With PBEsol+D3(BJ), we obtain for In$_{2}$Ga$_{2}$S$_{3}$Se [#156] (4.5 GPa) a volume per atom of 21 Å3/atom.

With HISS, we obtain for LiYSSe [R3m] a volume per atom of 22 Å3/atom.

With PBEsol, we obtain for BeZn$_{3}$S$_{4}$ [#156] a volume per atom of 18 Å3/atom.

With PET-OMAD-S (machine-learned potential), we obtain for Na$_{2}$HgSiSSe$_{3}$ [#8] a volume per atom of 25 Å3/atom.

With PET-OMat-S (machine-learned potential), we obtain for Mg$_{4}$CuZn [#97] a volume per atom of 19 Å3/atom.

Calculations on CaAu$_{3}$SnGe [#187] with rev-vdW-DF2 yield a volume per atom of 23 Å3/atom.

Measurements on BaZnGe (P63/mmc) find a volume of 27.68 Å³/atom (diffraction). With PBEsol, we obtain for BaZnGe [#194] a volume per atom of 27 Å3/atom.

With r2SCAN, we obtain for Sc$_{4}$HfTiIn$_{6}$ [#139] ((001)-plane biaxial strain: +1.5%) a volume per atom of 22 Å3/atom.

Experiment gives LiTaO3 (R3c) a volume of 10.57 Å³/atom (293 K, diffraction). Calculations on ferroelectric LiTaO3 [R3c] with optPBE-vdW yield a volume per atom of 11 Å3/atom.

Calculations on AsSCl [P63mc] with PET-MAD-S 1.6+D3(BJ) (machine-learned potential) yield a volume per atom of 22 Å3/atom.

With PET-MAD-S 1.6 (machine-learned potential), we obtain for GaAl$_{6}$BN$_{8}$ [#216] a volume per atom of 10 Å3/atom.

Calculations on Be$_{2}$SSe [#122] (5 GPa) with PET-OMat-S (machine-learned potential) yield a volume per atom of 15 Å3/atom.

With HSE06, we obtain for Pb6CdSe7 [I4/mmm] (-1% biaxial strain in the (110) plane) a volume per atom of 28 Å3/atom.

Calculations on HfZr2 [P6/mmm] (-0.5% biaxial strain in the (0001) plane) with r²SCAN+SOC yield a volume per atom of 22 Å3/atom.

With HISS, we obtain for Cd$_{2}$SnGeAs$_{4}$ [#121] a volume per atom of 26 Å3/atom.

With PBEsol, we obtain for BeZn3S3Te [P3m1] a volume per atom of 20 Å3/atom.